First-principles data

## GeBiSbTe4 (I-4m2)
PBE results
E_f: 0.0 eV/atom

## YCsOS (Pmm2)
PW91 results
remark: doubtful: it includes the strain energy of another functional's geometry
E_f: -2.1 eV/atom

## NbTaKNaO6 (R3)
r²SCAN+rVV10 results
E_f: -2.9 eV/atom

## Cd2SeTe (P-4m2)
PET-OMat-S (machine-learned potential) results
E_f: -0.5 eV/atom

## NiCo3Mn (R3m)
PBEsol results
E_f: 0.0 eV/atom

## stannite copper zinc germanium selenide
PET-OMat-S (machine-learned potential) results
E_f: -0.4 eV/atom

## Al2PAs (R3m)
PET-OMat-S+D3(BJ) (machine-learned potential) results
E_f: -0.5 eV/atom

## HfSeTe (P-6m2)
LDA results
E_f: -0.9 eV/atom

## Hf2LaNaO6 (Fm-3m)
PBEsol results
remark: doubtful: it includes the strain energy of another functional's geometry
E_f: -3.3 eV/atom

## WMo2VSe8 (Pmm2)
PBE results
remark: doubtful: it includes the strain energy of another functional's geometry
E_f: -0.6 eV/atom

## TaBiPb2O6 (P4/mmm)
r2SCAN results
remark: doubtful: it includes the strain energy of another functional's geometry
E_f: -1.6 eV/atom

## Mg3SeTe2 (P3m1)
r2SCAN results
E_f: -1.2 eV/atom

## inverse spinel Cd2SnO4 (Imma)
PBE results
E_f: -1.3 eV/atom

## Ba2LaTaO6 (R-3)
PBE results
remark: doubtful: it includes the strain energy of another functional's geometry
E_f: -3.2 eV/atom

## Pb5C3Ge2 (P3m1)
PBEsol results
remark: doubtful: it includes the strain energy of another functional's geometry
E_f: 1.1 eV/atom

## Ga9Ir3Gd2 (Cmcm)
PBE+U results
E_f: -0.7 eV/atom

## NbHfSr2O6 (P4/mmm)
r2SCAN results
remark: doubtful: it includes the strain energy of another functional's geometry
E_f: -3.3 eV/atom

## NbTaAg2O6 (R-3)
WC results
E_f: -2.0 eV/atom

## In2GaAlO6 (P-6m2)
PW91 results
remark: doubtful: it includes the strain energy of another functional's geometry
E_f: -2.0 eV/atom

## AlGaIn2Se6 (R3)
PBE+D3 results
E_f: -0.6 eV/atom

## Sn2Pb2Au (Ccc2)
r2SCAN results
E_f: 0.0 eV/atom

## TiWS3Te (P3m1)
PBE+D3(BJ) results
E_f: -0.9 eV/atom

## TaFeSr2O6 (P4/mmm)
PBEsol results
E_f: -2.7 eV/atom

## Ta2S5 (Cmmm)
r2SCAN results
E_f: -0.8 eV/atom

## monoclinic dicopper tin trisulfide
PBE results
E_f: -0.3 eV/atom
measured: formation enthalpy -264 kJ/mol (from its formation enthalpy from sulphides)

## Al3NiAg (P3m1)
PBEsol results
E_f: -0.3 eV/atom

## GaAlScN3 (P3m1)
PET-OMAD-S (machine-learned potential) results
E_f: -1.2 eV/atom

## Mo3WS4Te4 (Pm)
PBE results
remark: doubtful: it includes the strain energy of another functional's geometry
E_f: -0.5 eV/atom

## MnSr2TeO6 (I4/m)
PBEsol results
E_f: -2.1 eV/atom

## Al2Sc5N7 (R-3m)
PET-OMat-S (machine-learned potential) results
E_f: -1.7 eV/atom

## ZnMgCd2Te4 (P2221)
MACE-MPA-0 (machine-learned potential) results
E_f: -0.6 eV/atom

## WS3 (tungsten trisulfide) (P-421m)
optB88-vdW results
remark: doubtful: it includes the strain energy of another functional's geometry
E_f: -0.3 eV/atom